Simulation summary

Formula  Symmetry  System  Theory  Remark  Mean electron effective mass [m_e]  measured
ordered Ga0.4Al0.6As  No. 160  -  DFT-LDA  -  0.05  -
TlTiPSe5  C2/m  -  AM05  doubtful  1.00  -
antiferrodistortive SrTiO3  -  -  DFT (PBE)  -  0.58  electron mass 1.5 m_e (single crystal, quantum oscillations)
ordered InSe0.5S0.5  No. 156  2D slab, layer count 2  PBE+D3  -  0.18  -
ZnCdCu2F8  I422  -  PBEsol+U  doubtful  4.20  -
SnGeSeTe  P21/m  -  rev-vdW-DF2  -  0.19  -
B1 RbCl  -  -  PBE+D3  -  0.44  electron mass 1.038 m_e (polaron mass, cyclotron resonance)
Y2ScInN4  R-3m  -  DFT (PBE)  -  0.40  -
YScTa2O8  No. 3  -  r2SCAN meta-GGA  doubtful  1.87  -
LuScTa2O8  No. 8  -  DFT (PBE)  -  1.02  -
Na2Se2S  No. 36  -  DFT-LDA  doubtful  0.32  -
orthorhombic Sb2Se3  Pnma  sheet, 1 layer  TPSS  -  0.13  -
LaLuSc2Al4O12  No. 12  -  DFT (PBE)  doubtful  0.50  -
ordered In0.5Ga0.5Se  No. 8  2D slab, 1-layer slab  GLLB-SC  -  0.19  -
ScCu3In2O6  No. 12  -  DFT (PBEsol)  -  0.63  -
CaCd2C3N6  C2/m  -  rev-vdW-DF2  -  0.71  -
3R-MoS2  R3m  -  PBE+D3(BJ)  -  0.62  MoS2 (P63/mmc): electron mass 0.85 m_e (approximate, electron-doped surface layer, density of order 1e13 cm-2, ARPES)
Sn2GeSe6  No. 12  2D slab, layer count 2  SCAN  -  0.32  -
ordered Zn0.5Cd0.5S0.5Se0.25Te0.25  No. 6  -  r2SCAN meta-GGA  -  0.14  -
ordered WS0.5Se1.5  No. 11  -  PBE+D3(BJ)  doubtful  0.47  -
ordered In0.25Al0.375Ga0.375As  No. 5  -  vdW-DF-C09  -  0.05  -
ordered Sn0.125Ge0.125Si0.75O2  No. 5  -  r2SCAN meta-GGA  -  0.82  -
CrSiTe3  R-3  sheet, 2 layers  PBE+D3(BJ)  -  0.61  -
CdMnCl4  C2/m  sheet, 1 layer  LDA+U  -  0.46  -